Calculated properties

formula & space group & system & method & remark & result & experiment \\
\hline
Sc$_{6}$Zn$_{4}$CdSi & Cmmm, orthorhombic & - & DFT-LDA & - & density of states N(E) averaged over approximately E$_{F}$ ± 0.4 eV 0.760 states/eV per atom & - \\
Pd$_{3}$Cd$_{7}$ & Im$\bar{3}$m, cubic & on the lattice of Pd3Ga7 & TM & doubtful & density of states N(E) averaged over approximately E$_{F}$ ± 0.4 eV 0.325 states/eV per atom & - \\
SnPtS4 & I41md & on the lattice of TiPtS4 & HSE & - & density of states N(E) averaged over approximately E$_{F}$ ± 0.4 eV 0.116 states/eV per atom & - \\
Y$_{6}$OsO$_{12}$ & R$\bar{3}$, rhombohedral & - & GGA-PBEsol & - & density of states N(E) averaged over approximately E$_{F}$ ± 0.4 eV 0.219 states/eV per atom; spin polarization P close to the Fermi level 90.37 %; maximum site-projected spin moment 1.336 Bohr magnetons & - \\
RhNiPt$_{2}$Al$_{4}$ & Imm2, orthorhombic & -0.8% uniaxial strain along [010] & GGA-PBEsol & - & density of states N(E) averaged over approximately E$_{F}$ ± 0.4 eV 0.423 states/eV per atom & - \\
Ag$_{5}$Pd$_{5}$Sn$_{2}$ & Pmmm, orthorhombic & Pmmm order with 67% unlike pairs & WC & - & density of states N(E) averaged over approximately E$_{F}$ ± 0.4 eV 0.326 states/eV per atom & - \\
ordered Hf$_{0.5}$Zr$_{0.5}$SnAs & Ima2, orthorhombic & - & r²SCAN & - & density of states N(E) averaged over approximately E$_{F}$ ± 0.4 eV 0.409 states/eV per atom; relative energy vs. P4mm ordering -1.009 meV/atom & - \\
BaTa$_{4}$C$_{6}$ & P4/mmm, tetragonal & +2% uniaxial strain along [110] & SG4 & - & density of states N(E) averaged over approximately E$_{F}$ ± 0.4 eV 0.554 states/eV per atom; energy difference ΔE with respect to the unstrained lattice 1.576 meV/atom; tension-positive uniaxial stress 1.687 GPa & - \\
C$_{14}$H$_{10}$N$_{4}$S$_{4}$ & C2/m, monoclinic & -1.2% uniaxial strain along [001] & rVV10 & - & density of states N(E) averaged over approximately E$_{F}$ ± 0.4 eV 0.178 states/eV per atom; energy difference ΔE with respect to the unstrained lattice 0.250 meV/atom; tension-positive uniaxial stress -0.658 GPa & - \\
Al$_{3}$In$_{3}$P$_{2}$N$_{3}$Sb & Pmm2, orthorhombic & +0.5% biaxial strain in the (100) plane & GGA-PBEsol & - & density of states N(E) averaged over approximately E$_{F}$ ± 0.4 eV 0.260 states/eV per atom; energy difference ΔE with respect to the unstrained lattice 0.289 meV/atom; mean in-plane stress (negative in compression) 0.695 GPa & - \\
YbMnSb$_{2}$ & P4/nmm, tetragonal & spins up-up-down-down & MS-B86bl & 4f moments left out & density of states N(E) averaged over approximately E$_{F}$ ± 0.4 eV 0.481 states/eV per atom; maximum site-projected spin moment 3.502 Bohr magnetons; relative total energy (ferromagnetic start = 0) -32.48 meV per Mn atom & YbMnSb2 (orthorhombic Pnma): ordered moment 3.17 μB (single crystal, for Mn, single-crystal neutron diffraction) \\
GeGa$_{4}$Se$_{7}$ & P$\bar{3}$m1, trigonal & - & DFT-LDA & - & density of states N(E) averaged over approximately E$_{F}$ ± 0.4 eV 0.249 states/eV per atom & - \\
Ga$_{9}$SnBi$_{2}$ & P4/mmm, tetragonal & - & GGA-PBEsol & - & density of states N(E) averaged over approximately E$_{F}$ ± 0.4 eV 0.433 states/eV per atom & - \\
Pd$_{7}$Ge$_{4}$ & Imm2, orthorhombic & - & GGA-PBEsol & - & density of states N(E) averaged over approximately E$_{F}$ ± 0.4 eV 0.336 states/eV per atom & - \\
Mg4Cd3Se5Te2 & R3m & - & r²SCAN & - & density of states N(E) averaged over approximately E$_{F}$ ± 0.4 eV 0.076 states/eV per atom & - \\
CaFeIrGe$_{2}$ & F222, orthorhombic & I-4m2 order & r²SCAN & - & density of states N(E) averaged over approximately E$_{F}$ ± 0.4 eV 0.549 states/eV per atom; spin polarization P close to the Fermi level -12.96 %; maximum site-projected spin moment 2.800 Bohr magnetons & - \\
CrRu$_{2}$MgZn & Pmmn, orthorhombic & - & BEEF-vdW & - & density of states N(E) averaged over approximately E$_{F}$ ± 0.4 eV 0.792 states/eV per atom & - \\
TiMo$_{3}$SSe$_{7}$ & Cm, monoclinic & - & r2SCAN+rVV10 & - & density of states N(E) averaged over approximately E$_{F}$ ± 0.4 eV 0.319 states/eV per atom & - \\
TaW$_{4}$MoAs$_{6}$ & P3m1, trigonal & +1.6% uniaxial strain along [0001] & HSE & - & density of states N(E) averaged over approximately E$_{F}$ ± 0.4 eV 0.833 states/eV per atom & - \\
Ge4Si5C3 & P3m1 & - & LAK & - & density of states N(E) averaged over approximately E$_{F}$ ± 0.4 eV 0.076 states/eV per atom & - \\
BaNb4O6 & P4/mmm & - & vdW-DF3-opt2 & - & density of states N(E) averaged over approximately E$_{F}$ ± 0.4 eV 0.269 states/eV per atom & - \\
B$_{7}$AlAs$_{2}$Sb$_{6}$ & Pm, monoclinic & - & GGA-PBEsol & - & density of states N(E) averaged over approximately E$_{F}$ ± 0.4 eV 0.086 states/eV per atom & - \\
PtSn$_{2}$Ta$_{2}$S$_{10}$ & P$\bar{3}$m1, trigonal & on the lattice of PtSn2V2S10 & HSE06+D3(BJ) & - & density of states N(E) averaged over approximately E$_{F}$ ± 0.4 eV 0.185 states/eV per atom & - \\
ordered Ni$_{4}$Zn$_{2.5}$Hg$_{0.5}$Ge & Cmmm, orthorhombic & - & GGA-PBEsol & - & density of states N(E) averaged over approximately E$_{F}$ ± 0.4 eV 0.499 states/eV per atom & - \\
In8As3Sb5 & C222 & - & optB88-vdW & - & density of states N(E) averaged over approximately E$_{F}$ ± 0.4 eV 0.425 states/eV per atom & - \\
W$_{2}$VTaS$_{8}$ & Imm2, orthorhombic & - & r²SCAN & - & density of states N(E) averaged over approximately E$_{F}$ ± 0.4 eV 0.159 states/eV per atom; spin polarization P close to the Fermi level -47.13 %; maximum site-projected spin moment 1.274 Bohr magnetons & - \\
Ni$_{9}$GeSb$_{2}$ & P4/mmm, tetragonal & -1% uniaxial strain along [001] & r²SCAN & - & density of states N(E) averaged over approximately E$_{F}$ ± 0.4 eV 0.681 states/eV per atom; energy difference ΔE with respect to the unstrained lattice 0.678 meV/atom; tension-positive uniaxial stress -1.774 GPa & - \\
TaW3S5Te3 & P3m1 & -2.25% biaxial strain in the (0001) plane & rev-vdW-DF2 & - & density of states N(E) averaged over approximately E$_{F}$ ± 0.4 eV 0.269 states/eV per atom; energy difference ΔE with respect to the unstrained lattice 15.70 meV/atom; mean in-plane stress (negative in compression) -5.523 GPa & - \\
FeNi$_{9}$Cu$_{2}$ & P4/mmm, tetragonal & - & BLYP & - & density of states N(E) averaged over approximately E$_{F}$ ± 0.4 eV 1.134 states/eV per atom; spin polarization P close to the Fermi level -54.77 %; maximum site-projected spin moment 2.779 Bohr magnetons & - \\
PuGa$_{3}$ & Pm$\bar{3}$m, cubic & - & r²SCAN & - & density of states N(E) averaged over approximately E$_{F}$ ± 0.4 eV 1.036 states/eV per atom; maximum site-projected spin moment 5.365 Bohr magnetons & - \\
ordered Hf$_{0.5}$Zr$_{0.5}$CuGa & P$\bar{6}$m2, hexagonal & +1% uniaxial strain along [0001] & r2SCAN+SOC & - & density of states N(E) averaged over approximately E$_{F}$ ± 0.4 eV 0.622 states/eV per atom; energy difference ΔE with respect to the unstrained lattice 0.249 meV/atom; tension-positive uniaxial stress 1.050 GPa & - \\
Ge$_{3}$Bi$_{6}$SbAs$_{2}$ & C2/m, monoclinic & - & GGA-PBEsol & - & density of states N(E) averaged over approximately E$_{F}$ ± 0.4 eV 0.519 states/eV per atom & - \\